## tetragonal Ca1 O4 Ru1 [I4_1/amd, no. 141]
TASK results
highest spin moment of any atom: 1.122 μ_B

## Cd2Hg3S3Se2 [Imm2]
PET-MAD-S 1.6 (machine-learned potential) results
average volume per atom: 27.2 Å3/atom

## hexagonal Au3 Cu3 Ga1 [P6_3/m, no. 176]
PET-OMat-S (machine-learned potential) results
elastic stiffness c44: 17.52 GPa
ν_VRH: 0.423
vL (polycrystal): 3.427 km s⁻¹
polycrystalline transverse sound velocity: 1.252 km s⁻¹
Debye temperature derived from elastic moduli: 171.1 K

## monoclinic Cr1 Ta5(100) [C2/m, no. 12], 9.7 Å film
PBEsol results
surface energy σ: 2.69 J/m^2

## hexagonal Al3 Au1 Pt2 Zr3 [P-62m, no. 189]
r²SCAN results
a-axis lattice constant: 6.835 Å
c: 4.012 Å
mass per unit volume: 9.633 g/cm3
average nearest-neighbour interatomic distance: 2.691 Å
closest atom–atom distance: 2.594 Å

## CeSb [Fm-3m], (001) surface, 6.3 Å film
r²SCAN results
net spin moment: 0.49 μ_B/atom

## tetragonal As1 Cu1 Li2 S4 [I-42m, no. 121]
r²SCANh results
theoretical max. energy gap near EF: 1.917 eV
theoretical energy separation between the highest filled and lowest empty states: 1.917 eV

## tetragonal As2 Co1 Rh1 Sr1 [I-4m2, no. 119]
HSE12 results
electronic density of states near the Fermi level (within about 0.2 eV): 0.280 states/eV per atom

## C5 Ta2 Zr3, (100) slab, about 14 Å thick ({211} on the underlying cubic axes)
r²SCAN results
electronic density of states near the Fermi level (within about 0.2 eV): 0.383 states/eV per atom

## tetragonal Co2 Rh1 Sc3(101) [P4/mmm, no. 123], 11.8 Å film
vdW-DF results
net spin moment: 0.17 μ_B/atom

## rhombohedral Cr1 Cs1 Te2 [R-3m, no. 166]
HSEsol results
net spin moment: 0.75 μ_B/atom

## tetragonal Al3 Cu1 Ni4(110) [P4/mmm, no. 123], 8.1 Å film
LDA results
electronic density of states near the Fermi level (within about 0.2 eV): 0.558 states/eV per atom

## In3Ga2P5 [I-4m2]
r²SCAN results
theoretical minimum direct energy gap: 1.330 eV

## RuO2 [P42/mnm], Zr substituting for Ru, 1 in 8
PET-OMAD-S (machine-learned potential) results
substitution energy: -5.74 eV

## Be3HgZn2Te6 [Cm]
MACE-MPA-0 (machine-learned potential) results
average volume per atom: 27.3 Å3/atom

## orthorhombic Fe3 Ni4 Pd1 [Pmma, no. 51], neutral Fe-site vacancy (site 2 of 3), 32-atom cell, from the pure elements
MACE-MPA-0 (machine-learned potential) results
E_f: 1.57 eV

## rhombohedral Mg1 Pd4 Sc2 Sn1 [R-3m, no. 166], neutral Sc antisite on the Pd site (next to 3 Mg, 6 Pd, 4 Sc and 1 Sn), 32-atom cell, from the pure elements
GAM results
remark: doubtful: it includes the strain energy of another functional's geometry
E_f: 2.45 eV

## orthorhombic Co6 Cu1 Ti5(001) [Immm, no. 71], 6.0 Å film
r²SCAN results
average nearest-neighbour interatomic distance: 2.420 Å
distance between the top and bottom atomic planes of the slab: 4.382 Å
closest atom–atom distance: 2.353 Å

## tetragonal Co1 Ir2 Mn1 [P4/mmm, no. 123], neutral N at an interstitial site, 32-atom cell, from the pure elements
r²SCAN+rVV10 results
remark: doubtful
E_f: 0.17 eV

## Ta3WMn2 [P4/mmm], (101) surface, 11.7 Å film
r²SCAN+rVV10 results
workfunction: 4.14 eV

## tetragonal Nb6 Pt1 W1 [I4/mmm, no. 139]
WC results
electronic density of states near the Fermi level (within about 0.2 eV): 0.768 states/eV per atom

## orthorhombic S3 Se1 Sn1 W1(110) [Imm2, no. 44], 15.3 Å film
HSE12s results
remark: doubtful: it includes the strain energy of another functional's geometry
surface energy σ: 0.24 J/m^2

## Al1 Ir1 La1, (010) slab, about 8 Å thick (on the ordered crystal's own axes)
PBEsol results
workfunction: 3.16 eV

## V5Se2S2 [C2/m], (001) surface, 6.4 Å film
r²SCAN+D3(BJ) results
remark: doubtful
electronic density of states near the Fermi level (within about 0.2 eV): 0.453 states/eV per atom
spin polarization near EF: 58.71 %
highest spin moment of any atom: 1.748 μ_B

## BaIr4Ge6 [I-42m]
r²SCAN results
a-axis lattice constant: 6.752 Å
c: 8.974 Å
mass per unit volume: 10.89 g/cm3
average nearest-neighbour interatomic distance: 2.529 Å
closest atom–atom distance: 2.419 Å

## γ-indium(II) selenide [R3m, no. 160], vanadium substituting for Se (site 1 of 2), 1 in 14
r²SCAN+D3(BJ) results
theoretical max. energy gap near EF: 0.334 eV
theoretical energy separation between the highest filled and lowest empty states: 0.334 eV
observed: undoped InSe (R3m): band gap 1.35 eV (at an unstated temperature, from exciton peaks in transmission)

## monoclinic Al4 Co3 Ni2 Ru3(100) [P2/m, no. 10], 6.1 Å film
r²SCAN results
remark: doubtful
surface energy σ: 2.15 J/m^2

## double perovskite Sr2AlTaO6 [Fm-3m], Zn substituting for Ta, 1 in 4
LDA results
remark: doubtful: it includes the strain energy of another functional's geometry
substitution energy: 11.59 eV

## Ca2Rh6B [Fm-3m], neutral Rh vacancy, 36-atom cell
LDA results
electronic density of states near the Fermi level (within about 0.4 eV): 0.873 states/eV per atom

## triclinic Ga4 Mg3 Zn1 [P-1, no. 2], neutral O at an interstitial site, 32-atom cell, from the pure elements
r²SCAN results
E_f: -4.17 eV

## monoclinic C4 Mg3 N8 Zn1 [C2, no. 5]
r²SCAN results
mh* (harmonic average over directions): 2.054 m0
energy relative to the composition-weighted average of ZnCN2 and MgCN2 in their I-42d forms: 1.051 meV atom⁻¹

## L12 VIr3, Ta substituting for vanadium, 1 in 8
PBEsol results
electronic density of states near the Fermi level (within about 0.4 eV): 0.615 states/eV per atom